{"formula": "MgBeSe2", "sg": "P-4m2", "xc": "DD-r2SCANH", "computed band gap [eV]": 4.3}
{"formula": "FrCu3S2", "sg": "P-3m1", "xc": "PBEsol0", "computed band gap [eV]": 3.4}
{"formula": "NaLi2AuI4", "sg": "I-42m, No. 121", "xc": "DFT-LDA", "computed band gap [eV]": 2.3}
{"formula": "CaS2", "sg": "Cmcm, No. 63", "xc": "HISS", "computed band gap [eV]": 2.1}
{"formula": "MgHg3S2Te2", "sg": "R3m, No. 160", "xc": "optB88-vdW", "computed band gap [eV]": 0.0}
{"formula": "chalcopyrite ZnGeAs2", "case": "+3.6% biaxial strain parallel to (001), zero out-of-plane strain", "xc": "TASK", "computed band gap [eV]": 0.5, "observed": "unstrained ZnGeAs2 (I-42d): band gap 1.15 eV"}
{"formula": "In2GaAlSe4", "sg": "C2", "case": "+4.5% biaxial strain in the (001) plane", "xc": "HSE06 hybrid DFT", "computed band gap [eV]": 1.9}
{"formula": "Cu2CdHfSe2Te2", "sg": "Fmm2, No. 42", "xc": "HSE06 hybrid DFT", "computed band gap [eV]": 1.6}
{"formula": "AuAg3", "sg": "Pmm2, No. 25", "xc": "HSE12s", "computed band gap [eV]": 0.0}
{"formula": "Sc4Ge2Br3Cl", "sg": "Cm", "xc": "HSE06+D3(BJ)", "remark": "doubtful", "computed band gap [eV]": 0.2}
{"formula": "YInTe2", "sg": "R-3m, No. 166", "xc": "HSE06 hybrid DFT", "computed band gap [eV]": 0.4}
{"formula": "Ca3WO6", "sg": "P21/c", "case": "+2.4% biaxial strain in the (100) plane", "xc": "HSEsol+SOC", "computed band gap [eV]": 4.7, "observed": "unstrained Ca3WO6 (P21/c): band gap 3.6 eV (powder, diffuse reflectance)"}
{"formula": "AlTe", "sg": "C2/m, No. 12", "xc": "r2SCAN+D3(BJ)", "computed band gap [eV]": 1.8}
{"formula": "BaSiN2", "sg": "I-42d, No. 122", "xc": "HSE06 hybrid DFT", "computed band gap [eV]": 3.3, "observed": "BaSiN2 (Cmce): optical gap 4.1 eV (roughly, at an unstated temperature)"}
{"formula": "Ti2Zn", "sg": "P-62m", "case": "on the lattice of Ti2Al", "xc": "HSE06 hybrid DFT", "computed band gap [eV]": 0.0}
{"formula": "In4AlSb5", "sg": "I-4, No. 82", "xc": "DFT-LDA", "remark": "doubtful: the gap is so narrow that the bands may be crossed or inverted", "computed band gap [eV]": 0.1}